First-principles data

rev-vdW-DF2 gives S4Se4Sn3Zr [P3m1, #156] (remark: doubtful: it includes the strain energy of another functional's geometry) an E_form of -0.66 eV per atom.

DFT (PBEsol) predicts that AsFe2PSr [I4mm, #107] has a bulk modulus B of 91 GPa.

HSE06+D3(BJ) predicts that InSSiTe2 [C2, #5] has an E_form of -0.44 eV per atom.

r2SCAN meta-GGA predicts that Ba2Y2LiAg3 [I4mm] (-1% uniaxial strain along [001]) has a unit-cell parameter a of 5.434 Å, a cell parameter along the c axis of 15.63 Å, a ρ of 5.635 g/cc, a nearest-neighbor distance averaged over all atoms of 3.177 Å, a minimum first-shell distance around Ag of 3.045 Å and a maximum first-shell bond length around silver of 3.846 Å.

HISS gives lutetium digermanate [C2/m, #12] (remark: without LO-TO splitting) a highest optical phonon frequency at Γ of 1030 cm^-1.

HSE06 hybrid DFT gives Ge2Si3Sn [P3m1, #156] ([0001] axis strained uniaxially by -0.8%) a calculated VBM–CBM gap of 0.51 eV.

HSE06+D3(BJ) gives Hf2PtSe8Sn [P2/m, #10] a calculated VBM–CBM gap of 0.00 eV.

r2SCAN meta-GGA predicts that stannite copper cadmium germanium selenide [I-42m, #121] ([100] axis strained uniaxially by -0.8%) has a cell parameter along the c axis of 11.12 Å, a ρ of 5.655 g/cc, a nearest-neighbor distance averaged over all atoms of 2.438 Å, a minimum first-shell distance around Se of 2.406 Å, a maximum first-shell bond length around selenium of 2.659 Å and an average transverse strain of 0.330 %. In the lab, unstrained Cu2CdGeSe4 (stannite, I-42m) shows c = 10.988 Å (300 K) and a density of 5.707 g/cm³ (300 K, X-ray).

DD-RSH-CAM predicts that ScZnAlO4 [R3m] (+2.4% uniaxial strain along [0001], other dimensions held) has a calculated minimum vertical band gap of 6.405 eV.

r2SCAN meta-GGA predicts that ordered MgTe0.5Se0.5 [P-4m2, #115] has a cell volume per atom of 29.8 Å3/atom.

PBEsol+DMFT predicts that Ge2Hf6Ni [P-62m, #189] ([0001] axis strained uniaxially by +0.5%) has a maximum dynamically screened moment of a d shell in the paramagnetic state of 0.039 μ_B, a largest unscreened (instantaneous) d-shell local moment of 1.075 μ_B and a quasiparticle mass enhancement factor m*/mb of 1.017.

r2SCAN meta-GGA predicts that Ni2Si2Ti [I4/mmm, #139] has a cell volume per atom of 12.7 Å3/atom.

HSE06 hybrid DFT gives chalcopyrite zinc germanium diarsenide a calculated VBM–CBM gap of 0.97 eV. As measured, it has a band gap of 1.15 eV.

MACE-MPA-0 (machine-learned potential) gives InPd3 [Pm-3m, #221] (remark: without LO-TO splitting) a highest optical phonon frequency at Γ of 172 cm^-1.

MACE-MPA-0 (machine-learned potential) gives Rh2PtNiAl4 [R-3m] (remark: doubtful: the cell is unstable against strain in DFT) a second-order elastic constant C44 of 44.65 GPa, a Poisson's ratio (Voigt–Reuss–Hill average) of 0.376, a longitudinal sound speed in the polycrystalline material of 5.431 km/s, an isotropic aggregate VS of 2.422 km/s and a Debye temperature from elastic constants of 341.7 K.

HISS predicts that indium monobismuthide [I4/m, #87] has a calculated VBM–CBM gap of 0.00 eV.

r2SCAN meta-GGA predicts that AgMg4Rh [P4/mmm, #123] has a wavenumber of the lowest-lying optical phonon at the Brillouin zone centre (negative if imaginary) of 65.70 cm^-1.

r2SCAN meta-GGA predicts that AlGa2P3 [I-4m2, #119] (+2% (001) biaxial strain) has a strain energy of 6.855 meV atom⁻¹ and a mean in-plane stress (negative in compression) of 2.748 GPa.

DFT (PBEsol) predicts that ZrMoAl6 [P4/mmm] has a cell volume per atom of 15.9 Å3/atom.

DD-r2SCANH+SOC predicts that ordered In0.5Ga0.5Se0.5Te0.5 [P3m1, #156] has a calculated minimum vertical band gap of 1.004 eV.

HSE06 hybrid DFT predicts that AsGaIn5P5 [P3m1, #156] has a calculated minimum vertical band gap of 0.949 eV.

r2SCAN meta-GGA gives ordered AlP0.5Sb0.5 [R3m, #160] (at 1 gigapascals) a cell volume per atom of 24.4 Å3/atom.

WC gives AgAlCuPt [F-43m, #216] a DOS within ~0.2 eV of EF of 0.310 states/eV per atom and a ⟨vF⟩ of 10.88 10⁵ m/s.

DFT (PBEsol) predicts that Co3Cu2Ge [Cmmm, #65] has an E_form of 0.05 eV per atom.

DFT (PBEsol) predicts that Mo2CuAl [I4/mmm] (remark: without LO-TO splitting) has a highest optical phonon frequency at Γ of 347 cm^-1.

BEEF-vdW predicts that ordered W0.5Mo0.5PtAl2 [Pmmm, #47] has an E_form of -0.36 eV per atom.

r2SCAN+rVV10 gives zirconium(IV) telluride [R-3m, #166] (under uniaxial strain of +2.4% in the [11-20] direction, other dimensions fixed) a calculated VBM–CBM gap of 0.00 eV.

r2SCAN meta-GGA predicts that AgAl2Co4Cu [Cmmm, #65] (+1.5% (001) biaxial strain) has a unit-cell parameter a of 5.348 Å, a cell parameter along the c axis of 5.262 Å, a ρ of 7.453 g/cc, a nearest-neighbor distance averaged over all atoms of 2.557 Å, a minimum first-shell distance around Al of 2.587 Å and a maximum first-shell bond length around aluminum of 2.674 Å.

SevenNet-0 (machine-learned potential) gives hexagonal perovskite barium nickel trioxide ([0001] axis strained uniaxially by -3%) a wavenumber of the lowest-lying optical phonon at the Brillouin zone centre (negative if imaginary) of 50.20 cm^-1.

DFT-LDA predicts that In2S2Te [R3m, #160] has an E_form of -0.46 eV per atom.

HSE06+D3(BJ) predicts that Bi3SbSe6 [R3m, #160] has a calculated minimum vertical band gap of 0.419 eV and a hole effective mass mh* harmonically averaged over directions of 0.138 m_e.

HSE06 hybrid DFT predicts that Ge2Si3 [R-3m] has a calculated VBM–CBM gap of 1.08 eV.